| Compound | Space group | System | Theory | Remark | Result | measured |
|---|---|---|---|---|---|---|
| rock-salt lead selenide | - | - | PET-OMat-S (machine-learned potential) | - | atomic volume 30.0 Å^3/atom | volume 28.71 Å³/atom (diffraction) |
| TaNb5C2N4 | No. 1 | neutral V_N center (site 3 of 4), 24-atom simulation cell, with respect to the elemental phases | MACE-MPA-0 (machine-learned potential) | - | defect formation enthalpy ΔHf 1.92 eV | - |
| Ti3Pb(0001) surface | No. 194 | film thickness 4.7 Å | SevenNet-0 (machine-learned potential) | - | specific surface energy 1.10 J m-2 | - |
| MoNiSi | No. 216 | Pd_Ni center, substituted fraction x = 1/8 | rSCAN | - | electronic DOS in a window of about ±0.4 eV centered on the Fermi energy 0.810 states/eV per atom; spin polarisation in the vicinity of the Fermi level 11.60 %; M_tot per cell 4.36 μB; maximum local spin moment 0.488 μB | - |
| ordered Ga0.25Al0.75Sb(11-20) surface | No. 160 | film thickness 8.7 Å | BLYP+D3 | - | CBM depth below vacuum 3.53 eV | - |
| PtNiSi2(010) surface | No. 26 | film thickness 11.7 Å | GGA-PBEsol | - | D(EF) 0.571 states/eV per atom | - |
| rutile-type palladium(II) fluoride | - | - | GGA-PBEsol | - | ΔEf -1.02 eV/atom | formation enthalpy -495 kJ/mol (at 298 K, by solution calorimetry) |
| Au2O3 | Fdd2 | N substituting for O (2-fold site), 1 in 18 | GGA-PBEsol | - | computed widest band gap in the vicinity of the Fermi level 0.866 eV; computed HOMO-LUMO energy gap ΔEHL 0.866 eV | - |
| tetragonal diplatinum silicide(101) surface | - | film thickness 9.8 Å | WC | - | computed band gap 0.00 eV | - |
| Gd3InN | Pm-3m | - | r²SCAN | - | total magnetic moment per atom 4.39 μ_B/atom | - |
| α-TiCl3 | R-3 | - | r²SCAN+D3(BJ) | doubtful: the run may have ended in a false, metastable or unconverged electronic or spin state | atomic volume 22.4 Å^3/atom | volume 24.04 Å³/atom (diffraction) |
| beta-silicon nitride(0001) surface | - | film thickness 5.9 Å | HSE06 | - | computed min. direct gap 3.571 eV | bulk Si3N4 (γ, spinel, Fd-3m): band gap 5.05 eV |
| zinc-blende gallium antimonide | - | - | rVV10 | - | computed HOMO-LUMO energy gap ΔEHL 0.000 eV | - |
| BeTe (beryllium telluride) | No. 216 | (110)-oriented surface, film thickness 11.9 Å | HSE06 | - | ionization potential 5.72 eV | - |
| ordered Ge0.5Si0.5O2 | No. 82 | neutral V_Si center, 30-atom simulation cell, with respect to the elemental phases | GGA-PBE | - | defect formation enthalpy ΔHf 11.72 eV | - |
| Ga3AlSb4 | Cm | - | GGA-PBEsol | - | computed band gap 0.20 eV | - |
| InPbTe2 | R-3m | Cl substituting for Te, 7.14% Cl | LDA | - | electronic DOS in a window of about ±0.4 eV centered on the Fermi energy 0.413 states/eV per atom | - |
| beta-brass (CuZn) | Pm-3m | Fe substituting for Cu, 25% Fe | vdW-DF-cx | - | electronic DOS in a window of about ±0.4 eV centered on the Fermi energy 0.334 states/eV per atom; spin polarisation in the vicinity of the Fermi level 16.48 %; M_tot per cell 0.847 μB; maximum local spin moment 1.173 μB | - |
| Fe3Pt | - | (111) thin film, approximately 11 Å thick | LDA | - | total magnetic moment per atom 1.95 μ_B/atom | - |
| Y2GeI2 | No. 166 | - | PBE+D3(BJ) | - | a 4.187 angstrom; unit-cell edge length c 31.32 angstrom; mass per unit volume 5.285 g cm⁻³; ⟨dNN⟩ 2.977 angstrom; average layer spacing d_avg 10.44 angstrom | a = 4.213, c = 31.48 Å (3-layer polytype) |
| Mg2PtSi | No. 194 | Cu_Pt center, substituted fraction x = 1/8 | r²SCAN | - | electronic DOS in a window of about ±0.4 eV centered on the Fermi energy 0.225 states/eV per atom | - |
| ordered InP0.5Sb0.5(11-20) surface | No. 156 | film thickness 8.9 Å | HSE06 | - | ionization potential 5.29 eV | - |
| Ba2HF3 | No. 160 | - | PET-MAD-S 1.6 (machine-learned potential) | - | ΔEf -3.33 eV/atom | - |
| Li2CdPb | No. 225 | Al_Cd center, substituted fraction x = 1/8 | GGA-PBE | doubtful | electronic DOS in a window of about ±0.4 eV centered on the Fermi energy 0.290 states/eV per atom | - |